Simulation summary

B3LYP+SOC gives paraelectric BaAl2O4 (ε_[1-100] = +0.75%, uniaxial) an average volume per atom of 15.3 A^3/atom. When unstrained BaAl2O4 (P6322) is measured, the volume is 14.88 Å³/atom (diffraction).
rigid-ion Morse (force field) predicts that orthorhombic ordered Ge0.75Si0.25O2 in No. 47 has an average volume per atom of 9.1 A^3/atom.
PBEsol gives AgIO3 in R3m (remark: doubtful: two programs disagree under PBEsol) a direction-averaged hole mass m_h (harmonic mean) of 1.154 m_e.
r2SCAN gives tetragonal ordered Sc0.5In0.5N in No. 129 (biaxially strained by -0.75% in the (001) plane) a length of lattice vector a of 3.221 Å, a c-axis length of 9.240 Å, a ρ_calc of 6.505 g/cm^3, an average nearest-neighbor distance ⟨d_NN⟩ of 2.245 Å, a minimum distance from N to its nearest neighbors of 2.212 Å and a maximum first-shell N–neighbour separation r_max of 2.363 Å.